Computed values

Compound & Symmetry & System & experimental value & Method & Result \\
\hline
Ba3NiO4 & R-3c & - & - & HSE06 & a-axis length 7.835 angstrom; lattice parameter c 16.64 angstrom; theoretical density 6.021 g/cm³; avg. NN distance rNN 2.279 angstrom; average bond length from Ba to its 7 closest atoms 2.802 angstrom \\
HgP2 & Pna21 & - & - & r²SCAN & a-axis length 9.870 angstrom; unit cell dimension b 5.444 angstrom; lattice parameter c 5.152 angstrom; theoretical density 6.299 g/cm³; avg. NN distance rNN 2.287 angstrom; shortest P–X distance (X in the first shell) 2.176 angstrom \\
PbSnSSe & R3m & -1% (0001) biaxial strain & - & r²SCAN & a-axis length 4.198 angstrom; theoretical density 6.796 g/cm³ \\
RbPS3 & Immm & - & a = 6.953 Å (single crystal, 223 K, single-crystal X-ray diffraction, on the paper's own axes) & GGA-PBEsol & a-axis length 6.916 angstrom; unit cell dimension b 8.477 angstrom; lattice parameter c 9.229 angstrom; theoretical density 2.610 g/cm³; avg. NN distance rNN 2.316 angstrom \\